Calculated properties

RbAgPbF₆ (space group P312, #149), same cell size and shape as CsAgPbF₆ by optB88-vdW (remark: doubtful: it relaxed to a cell whose proportions differ from the given one's by over 8%) => calculated lowest direct bandgap 0.727 eV
LiGaS₂ (space group P-4m2, #115) by HSE06 hybrid DFT => calculated lowest direct bandgap 3.429 eV; vs measured: LiGaS2 (orthorhombic Pna21): band gap 4.15 eV (single crystal, optical absorption)
K2CaH3F (space group Immm), +0.5% biaxial strain in the (001) plane by DD-r²SCANH => calculated lowest direct bandgap 6.502 eV
AlB₇N₈ (space group P3m1, #156), +0.5% equibiaxial strain in (0001) by mBJ => calculated lowest direct bandgap 6.062 eV
InP (space group P42/mnm) by HSE06 hybrid DFT => calculated lowest direct bandgap 1.527 eV; vs measured: InP (F-43m): band gap 1.41 eV (direct)
AgSnSb (space group F-43m, #216) by HLE16 (remark: doubtful: the gap is so narrow that the bands may be crossed or inverted) => calculated lowest direct bandgap 0.359 eV
TeO₃ (space group R-3c, #167), uniaxial strain ∥ [0001]: +3%, transverse dimensions constant by OFR2 => calculated lowest direct bandgap 1.182 eV
CsYRuH₆ (space group F-43m, #216) by GGA-PBEsol => calculated lowest direct bandgap 1.759 eV
ordered GaTe₀.₅S₀.₅ (space group P-3m1, #164) by evGW0@r²SCAN => calculated lowest direct bandgap 1.858 eV
ordered Sc₀.₇₅In₀.₂₅N (space group I4/mmm, #139), pressurized to 1.5 GPa by GW (G0W0@PBE) => calculated lowest direct bandgap 1.732 eV
Ca₂AsI (space group R-3m, #166), same cell size and shape as Ca₂PI by HSEsol => calculated lowest direct bandgap 2.323 eV
K₂GeBr₄ (space group C2/m, #12), same cell size and shape as K₂SnBr₄ by r²SCANh => calculated lowest direct bandgap 3.321 eV
Na₂SrGeBr₆ (space group R3, #146) by DFT-LDA => calculated lowest direct bandgap 3.612 eV
SnSi₂Ge₃ (space group P3m1, #156), -1.5% equibiaxial strain in (0001) by HSE06 hybrid DFT (remark: doubtful) => calculated lowest direct bandgap 0.380 eV
Fr₂CdH₄ (space group I4/mmm, #139), same cell size and shape as Fr₂MgH₄ by HSE06 hybrid DFT => calculated lowest direct bandgap 2.750 eV
AgCuTlInS₄ (space group I-4, #82), same cell size and shape as AgCuTlInSe₄ by HSE06 hybrid DFT => calculated lowest direct bandgap 0.396 eV
rock-salt InN, uniaxial strain ∥ [111]: +1%, transverse dimensions constant by DFT-LDA (remark: doubtful: the gap is so narrow that the bands may be crossed or inverted) => calculated lowest direct bandgap 0.873 eV; vs measured: unstrained InN (P63mc): band gap 0.69 eV
MgO (space group Fm-3m, #225) by WC => calculated lowest direct bandgap 4.782 eV; vs measured: band gap 7.77 eV
InHSe (space group P-1, #2) by RS-DDH => calculated lowest direct bandgap 2.668 eV
BeHgS2 (space group Cm), +1.5% biaxial strain in the (001) plane, other dimensions held by HLE17 => calculated lowest direct bandgap 1.787 eV
SnO₂ (space group Ibam, #72) by DD-PBE0+SOC => calculated lowest direct bandgap 4.328 eV; vs measured: SnO2 (P42/mnm): band gap 3.6 eV (0 K)
ordered Mg₀.₅Zn₀.₅O (space group P3m1, #156) by r2SCAN meta-GGA => calculated lowest direct bandgap 2.306 eV; vs measured: Mg0.5Zn0.5O (alloy, P63mc): band gap 4.5 eV (film)
IrSF (space group P3m1, #156), pressurized to 6 GPa by evGW0@r²SCAN => calculated lowest direct bandgap 3.105 eV
montroydite (HgO), strained +3.38% in shear between [100] and [001] by r²SCAN-L (remark: doubtful: the k-points may have missed a band edge, or a crossing of bands) => calculated lowest direct bandgap 1.772 eV
LiCaAs (space group P6₃/mmc, #194), same cell size and shape as LiSrAs by HSE03 => calculated lowest direct bandgap 1.567 eV
Ga₂Te₃ (space group I4₁md, #109), -0.75% equibiaxial strain in (001) by rev-vdW-DF2 => calculated lowest direct bandgap 1.096 eV
zinc-blende BeS (space group F-43m), -2% biaxial strain in the (111) plane by r2SCAN meta-GGA => calculated lowest direct bandgap 5.814 eV
GeSi₂ (space group P-3m1, #164), pressurized to 0.5 GPa by WC => calculated lowest direct bandgap 1.202 eV
SnGe2SiO8 (space group Cmmm) by HISS+SOC => calculated lowest direct bandgap 5.133 eV
Ga7P2As3Sb2 (space group R3m) by HSE06 hybrid DFT => calculated lowest direct bandgap 0.323 eV
Sr2SiGeO6 (space group Fm-3m) by MS0 => calculated lowest direct bandgap 1.672 eV
La₂O₂Se (space group I4/mmm, #139), +0.5% equibiaxial strain in (001) by HSE06 hybrid DFT => calculated lowest direct bandgap 3.604 eV